Calculated properties

| Crystal | Symmetry | System | experiment | Theory | Result |
|---|---|---|---|---|---|
| MoWTiTa | Pmmn | +1.5% uniaxial strain along [100] | - | EAM (force field) | volume 16.8 Å³ per atom |
| ReTaS3Se | P3m1 | - | - | PBE+D3(BJ) | volume 18.2 Å³ per atom |
| Cd3S2Te | P3m1 | -1% biaxial strain in the (0001) plane | - | DFT-HSE06 | calculated smallest direct gap 0.508 eV |
| baddeleyite-type titanium dioxide | - | - | TiO2 (anatase, I41/amd): smallest direct gap = 3.98 eV (experiment quoted from earlier work) | GLLB-SC | calculated smallest direct gap 4.272 eV |
| GaInSeTe | Fmmm | +2.25% biaxial strain in the (001) plane, other dimensions held | - | DFT-r2SCAN | energy relative to the unstrained cell 5.625 meV/atom; mean in-plane stress, positive in tension 1.407 GPa |
| Cd3CoO4 | Pm | - | - | DFT-PBEsol | net moment 0.00 μB per atom |
| MnS2 | Pa-3 | -1.5% uniaxial strain along [111] | - | DFT-PBEsol | volume 13.3 Å³ per atom |
| Al3YN4 | Pm-3m | - | - | DFT (LDA) | shear modulus (Hill average) 173.8 GPa; Young's modulus (Hill average) 414.2 GPa; elastic constant C11 408.0 GPa; elastic constant C12 131.2 GPa; elastic constant C44 202.5 GPa |
| tetragonal platinum(II) sulfide | - | - | band gap = 0.64 eV (thermal gap) | DFT-PBEsol | calculated smallest direct gap 0.428 eV |
| TiNb2N3 | C2/m | -1.2% biaxial strain in the (001) plane | - | PET-OMat-S (machine-learned potential) | volume 10.5 Å³ per atom |
| ZnSe | Fm-3m | - | ZnSe (sphalerite, F-43m): band gap = 2.58 eV (at Γ) | DFT (LDA) | calculated band gap 0.00 eV |
| NiZnPb2 | P-3m1 | - | - | TPSS | density of states at the Fermi level 0.393 states/eV per atom |
| Fe2CoNi | P4/mmm | +2% biaxial strain in the (001) plane, other dimensions held | - | PET-OMat-S (machine-learned potential) | energy relative to the unstrained cell 10.52 meV/atom; mean in-plane stress, positive in tension 7.122 GPa |
| VTiN2 | Pmm2 | -1% biaxial strain in the (010) plane | - | DFT-r2SCAN | volume 9.0 Å³ per atom |
| Ti2NbHf3C6 | C2/m | - | - | PET-MAD-S 1.6 (machine-learned potential) | shear modulus (Hill average) 178.7 GPa; Young's modulus (Hill average) 427.1 GPa; Poisson's ratio (Hill average) 0.195; longitudinal speed of sound in a polycrystal 7.016 km/s; transverse speed of sound in a polycrystal 4.318 km/s; elastic Debye temperature 628.5 K |
| ordered Zr0.5Ti0.5Si | P21/m | +2% biaxial strain in the (100) plane | - | DFT-PBEsol | volume 16.4 Å³ per atom |
| ferroelectric lithium tantalate | - | -1.2% biaxial strain in the (11-20) plane | unstrained LiTaO3 (R3c): volume = 10.56 Å³/atom (diffraction) | DFT (LDA) | volume 10.0 Å³ per atom |
| chalcopyrite cadmium germanium arsenide | - | - | a = 5.943 Å, density = 5.6 g/cm³ (chalcopyrite, 298 K, crystalline) | DFT-PBEsol | lattice constant a 5.951 Å; lattice constant c 11.32 Å; density 5.547 g/cm³; mean distance to the nearest neighbour 2.494 Å |
| ε-molybdenum trioxide | - | +1% uniaxial strain along [010], other dimensions held | - | rev-vdW-DF2 | mean distance to the nearest neighbour 1.773 Å; shortest distance from Mo to its first shell of neighbours 1.684 Å; longest distance from Mo to its first shell of neighbours 1.958 Å |
| Pd3Ti3GeSi2 | P-62m | -2.4% biaxial strain in the (0001) plane | - | PET-OMat-S (machine-learned potential) | volume 15.1 Å³ per atom |
| tantalum carbide | F-43m | at 3 GPa | TaC (rock salt, Fm-3m) at ambient pressure: bulk modulus = 283 GPa (single crystal, from measured single-crystal elastic constants) | DFT-PBEsol | bulk modulus 250 GPa |
| AlNiFeRu | F-43m | -0.8% uniaxial strain along [111] | - | DFT-PBE | volume 12.7 Å³ per atom |
| Cd3PBi | Cmme | at 0.5 GPa | - | DFT-PBEsol | lattice constant a 7.637 Å; lattice constant b 10.59 Å; lattice constant c 6.316 Å; density 7.505 g/cm³; mean distance to the nearest neighbour 2.688 Å; shortest distance from Bi to its first shell of neighbours 3.005 Å |
| lead zirconate | Amm2 | +2% biaxial strain in the (001) plane | unstrained PbZrO3 (Amm2): volume = 14.36 Å³/atom (diffraction) | DFT-PBEsol | volume 14.8 Å³ per atom |